First-principles data

tetragonal Ru2DySi2 (I4/mmm, No. 139)
functional: GGA-PBEsol
cell length a: 4.135 angstrom
lattice constant c: 9.512 angstrom
density ρ: 8.592 g cm⁻³
avg. NN distance rNN: 2.516 angstrom
lab value: a = 4.131, c = 9.4 Å (diffraction)

hexagonal PbPdLa (P-6m2, No. 187)
functional: TPSS
mean atomic volume: 25.6 Å³/atom

USb2 (P4/nmm)
functional: GGA-PBEsol
formation energy from the elements: -0.20 eV/atom
lab value: formation enthalpy -175.7 kJ/mol (298.15 K, National Bureau of Standards evaluation of thermochemical data)

monoclinic NiPd2Fe (P2/m, No. 10)
functional: vdW-DF-C09
isotropic Poisson ratio (VRH): 0.328
polycrystalline longitudinal sound velocity: 5.540 km s⁻¹
transverse sound velocity vt of the polycrystalline aggregate: 2.805 km s⁻¹
Debye characteristic temperature from elastic data: 397.8 K

C14H8ClNO2 (P212121), at 3 GPa
functional: SCAN+rVV10
remark: doubtful: the cell isn't fully relaxed
computed bandgap: 1.83 eV

monoclinic LiC2Se2 (C2/m, No. 12)
functional: GGA-PBEsol
K0: 17 GPa

tetragonal Cs2SH2Br4 (I4/mmm, No. 139)
functional: TASK
electron effective mass m*: 1.03 m₀

orthorhombic C3H3BrO2 (Cmc2_1, No. 36)
functional: r²SCAN+D3(BJ)
computed bandgap: 3.17 eV